DFT results

* HfAuZn4 (P6/mmm), neutral Zn-on-Hf antisite, pure-element reservoirs, 36-atom supercell: hybrid DFT (HSE06) (remark: doubtful: it includes the strain energy of another functional's geometry) E_form 1.3 eV
* Y6FeIn2 (P-62m), neutral In vacancy, 27-atom cell: hybrid DFT (HSE06) density of states within about 0.4 eV of the Fermi energy 0.645 states/eV per atom, spin polarisation in the vicinity of the Fermi level 11.51 %, M_tot per cell 4.787 μ_B, maximum local spin moment 2.469 μ_B
* TiMoCu (P4/nmm): r2SCAN-L density of states within about 0.4 eV of the Fermi energy 0.576 states/eV per atom
* SrIrCoO6 (P312): DFT (r2SCAN) density of states within about 0.2 eV of the Fermi energy 0.524 states/eV per atom, Voigt–Reuss–Hill shear modulus 43.65 GPa, Young's modulus (Voigt–Reuss–Hill average) 115.4 GPa, elastic modulus C11 240.9 GPa, elastic modulus C12 133.0 GPa, elastic modulus C13 57.40 GPa
* Co2Ni3Al2(100) slab (C2/m), thickness t = 11.2 Å: DFT (r2SCAN) net magnetic moment μ 0.6 Bohr magnetons per atom
* LaPdCuSn2 (P4/nmm), (100) surface, 9.0 Å film: DFT (r2SCAN) mean nearest-neighbour distance 2.727 Å, film thickness t from the outermost nuclear positions 7.332 Å, minimum distance between any two atoms 2.581 Å
* TaPd3(100) slab (Pmmn), thickness t = 9.1 Å: DFT-PBEsol vacuum work function 4.9 eV
* MoRuAl4 (Cmmm), (100) surface, 4.5 Å film: vdW-DF-C09 (remark: doubtful: it includes the strain energy of another functional's geometry) E_surf 2.1 J/m²
* Cd2Zn4S5Se (Cm): hybrid DFT (HSE06) computed max. energy gap near EF 1.650 eV, computed HOMO-LUMO gap 1.650 eV
* YAgSe2(001) slab (P-42_1m), thickness t = 8.6 Å: TASK electron affinity 2.7 eV
* Sr3PtPd8 (C2/m): DFT-PBEsol density of states within about 0.4 eV of the Fermi energy 0.630 states/eV per atom
* Cd3S2Te(010) slab (Fdd2), thickness t = 12.8 Å: hybrid DFT (HSE06) valence band maximum below the vacuum level 6.2 eV
* Mg2Eu, slab cut parallel to the (10-10) plane, ≈11 Å thick, Eu → Ca substitution at the outermost Eu sites: DFT (r2SCAN) net magnetic moment μ 1.3 Bohr magnetons per atom
* stannite-type Cu2HgSnS4, substitutional Pt impurity at the Cu site, 1/10 substitution: hybrid DFT (HSE06) computed max. energy gap near EF 0.451 eV, computed HOMO-LUMO gap 0.000 eV [experiment: undoped Cu2HgSnS4 (I-42m): band gap 0.83 eV (powder, UV/Vis/NIR diffuse reflectance)]
* Pd13Cu3 (Amm2), neutral interstitial C atom, 32 atoms per supercell: r2SCAN+D3(BJ) density of states within about 0.4 eV of the Fermi energy 1.084 states/eV per atom
* ordered InP0.6As0.4 (C2/m), substitutional Sn impurity at the P site (site 2 of 2), 1/9 substitution: PET-OMAD-S (machine-learned potential) substitutional energy 0.4 eV
* CaCu4P2(001) slab (P4_2/mnm), thickness t = 7.5 Å: hybrid DFT (HSE06) computed band gap Eg 0.0 eV
* Mg2TiAu3 (P4/mmm): hybrid DFT (HSE06) (remark: doubtful: it includes the strain energy of another functional's geometry) ΔEf -0.5 eV per atom
* Mg6PtAg2(10-10) slab (P-3m1), thickness t = 16.2 Å: HISS (remark: doubtful: it includes the strain energy of another functional's geometry) E_surf 1.0 J/m²
* scheelite-type LuVO4 (I41/a), Dy substituting for Lu, 25% Dy: hybrid DFT (HSE06) (remark: doubtful) computed max. energy gap near EF 4.174 eV, computed HOMO-LUMO gap 4.174 eV [experiment: undoped LuVO4 (I41/amd): band gap 3.8 eV (single crystal)]
* NbWMo2Se8 (Imm2), neutral Se vacancy defect (site 1 of 4), pure-element reservoirs, 24-atom supercell: hybrid DFT (HSE06) (remark: doubtful: it includes the strain energy of another functional's geometry) E_form 2.5 eV
* Pd2NiAu (R-3m), (11-20) surface, 4.1 Å film: HSE12s (remark: doubtful: the run may have ended in a false, metastable or unconverged electronic or spin state) vacuum work function 4.6 eV
* TlCdSbCl6(11-20) slab (P312), thickness t = 10.2 Å: hybrid DFT (HSE06) electron affinity 3.2 eV
* Hf2ZrIrN (Cmcm), substitutional Pb impurity at the Ir site, 1/6 substitution: hybrid DFT (HSE06) density of states within about 0.4 eV of the Fermi energy 0.392 states/eV per atom